{"formula": "PtPdTi6", "sg": "Pm-3, #200", "xc": "PET-OMat-S (machine-learned potential)", "remark": "without LO-TO splitting", "top zone-centre optical mode [cm-1]": 317}
{"formula": "Bi2BeK2Cs2", "sg": "R-3m, #166", "xc": "HSE06 hybrid DFT", "computed bandgap energy [eV]": 0.97}
{"formula": "LaAg", "sg": "Pm-3m, #221", "xc": "DFT (PBEsol)", "mean atomic volume [Å3/atom]": 26.4, "experiment": "volume 26.58 Å³/atom (diffraction)"}
{"formula": "PtNaRbF6", "sg": "P312, #149", "xc": "DFT (PBEsol)", "remark": "doubtful", "effective mass of electrons [m_e]": 6.27}
{"formula": "GaAlIn2As2Sb2", "sg": "Pm, #6", "case": "+3% biaxial strain in the (001) plane", "xc": "DFT (PBEsol)", "ΔE vs. the undeformed cell [meV per atom]": 15.53, "average in-plane normal stress (+ tensile, − compressive) [GPa]": 2.922}
{"formula": "YRuZnSi2", "sg": "I-4m2", "xc": "DFT (PBEsol)", "lowest ω_opt(Γ) (< 0 if imaginary) [cm-1]": 142.0, "ab-plane electron-phonon resistivity at room temperature [μΩ-cm]": 65.79, "phonon resistivity ρ_ph parallel to c at room temperature [μΩ-cm]": 46.77, "λ": 0.608, "300 K electron mean free path [nm]": 2.681}
{"formula": "PdNb", "sg": "P4/nmm, #129", "xc": "r2SCAN meta-GGA", "lowest ω_opt(Γ) (< 0 if imaginary) [cm-1]": 132.9}
{"formula": "MnSb2", "sg": "I4/mcm, #140", "xc": "rev-vdW-DF2", "density of electronic states g(E) within roughly 0.4 eV on either side of the Fermi level [states/eV per atom]": 0.641, "near-E_F spin polarization [%]": -6.96, "max. atomic spin moment m_s [μ_B]": 2.865, "experiment": "MnSb2 (Pnnm): ordered moment 2.7 μB (for Mn, 4 K, powder neutron diffraction)"}
{"formula": "BaP2O6", "sg": "P-31m, #162", "xc": "DFT (PBEsol)", "effective mass of electrons [m_e]": 0.59}
{"formula": "Ni6Pt2PdMn3", "sg": "C2/m, #12", "xc": "r2SCAN+rVV10", "E_f [eV atom⁻¹]": -0.32}
{"formula": "MgV2S2O4", "sg": "C2/m", "xc": "PBEsol+DMFT", "max. long-lived d moment (PM state) [μ_B]": 0.044, "max. instantaneous d moment [μ_B]": 1.545}
{"formula": "In6PSb2As3", "sg": "C2", "xc": "PET-MAD-S 1.6 (machine-learned potential)", "E_f [eV atom⁻¹]": -0.31}